Al3Li2AsO8(10-14) surface (#166) | r2SCAN | γ_surf: 1.8 J/m2
Cs3PdH5 (P4/mbm) | r2SCAN | cell volume per atom: 23 Å3/atom
Si: silicon with 1 C and 4 O added, structure 8b2567 | Our DFT code (PBEsol) | ΔE vs. initial structure: -3.73 eV
YLiS2(0001) surface (#166) | r2SCAN | VBM depth below vacuum: 5.0 eV
Pd8P(010) surface (#62) | r2SCAN | γ_surf: 1.5 J/m2
NiPrSb(10-12) surface (#194), no spin | r2SCAN | vacuum work function: 3.2 eV
Ag2ZnCl4 (Fd-3m) | r²SCAN+rVV10 | magnetic moment: 0.0 μ_B/atom
Ag3RhBr6 (P21/c) | r2SCAN | ΔHf: -0.5 eV per atom
LaCI (#12) | r²SCAN+rVV10 | cell volume per atom: 28 Å3/atom
AuPdRa2(111) surface (#225) | r2SCAN | γ_surf: 0.5 J/m2
NbC on nitride planes Al·Al·Al·Al·Al·Al·Al·Al·Al·Al·Al·Al on GaN at −2% strain, In in channel plane 3 | Our DFT code (LDA) (remark: planes in order from the GaN) | 2DEG sheet density: 21.2 10¹²/cm² | mean value of the barrier height: 2.27 eV | buckling of the flattest nitride plane: 0.58 Å | depth of the confined electron gas: 5.59 Å | sub-band separation: 1.17 eV
In2Pt8P (#123) | r2SCAN | cell volume per atom: 16 Å3/atom
ZnTe, doped with 10^19.33 cm⁻³ As, grown at 1000 °C with anion share 0.25 | VASP (PBEsol with hybrid band edges) | log10 of the free hole concentration p in cm⁻³: 19.31 | acceptor binding energy: 0.0495 eV | log₁₀(compensating charge density/cm⁻³): 18.01 | chemical potential excess over saturation: -0.107 eV
hBN:C,O [C_B at (0,0), (1,1) + C_N at (-1,-1), (0,0), (1,1) + O_N at (-1,0), strain (+2.5%, +2.5%)] | Our DFT code (HSE06) | zero-phonon line: 2.689 eV | Huang-Rhys factor S: 0.858 | radiative recombination lifetime: 2.55 ns | ΔE (ground state → triplet): 2.46 eV
Be3LaKO5 (#143) | r²SCAN+rVV10 | cell volume per atom: 12 Å3/atom
D022 Ni3Nb | r2SCAN | cell volume per atom: 12 Å3/atom; vs experiment: volume 12.14 Å³/atom (diffraction)